Within r2SCAN+rVV10, monoclinic K2CuFeI6 (P2_1/c) is found to have a largest atomic moment of 3.75 μB, a magnetisation of 0.00 T and a lead of parallel spins over the best other order of -79 meV per magnetic atom. Experimentally, CrB2 (P6/mmm) has an ordered moment of 0.5 μB (hexagonal C32 (AlB2-type), single crystal, for Cr, neutron scattering). Within r2SCAN, AlB2-type CrB2 (P6/mmm) is found to have a largest atomic moment of 1.91 μB, a magnetisation of 0.00 T, a size of the spin polarisation at Fermi level of 0.0 % and a lead of parallel spins over the best other order of -28 meV per magnetic atom. Within r2SCAN, monoclinic CuMnO(PO4) (C2/c) is found to have a largest atomic moment of 3.30 μB, a magnetisation of 0.40 T and a lead of parallel spins over the best other order of -25 meV per magnetic atom. LaBiCo2O6 (P4mm) was studied in r2SCAN, where its largest atomic moment equals 2.63 μB, its magnetisation equals 0.00 T and its lead of parallel spins over the best other order equals -264 meV per magnetic atom.